{"compound": "SbI3 (antimony(III) iodide)", "space_group": "#62", "experiment": "SbI3 (R-3): volume 42.20 Å³/atom (diffraction)", "method": "r²SCAN+rVV10", "volume [Å³ per atom]": 41.6}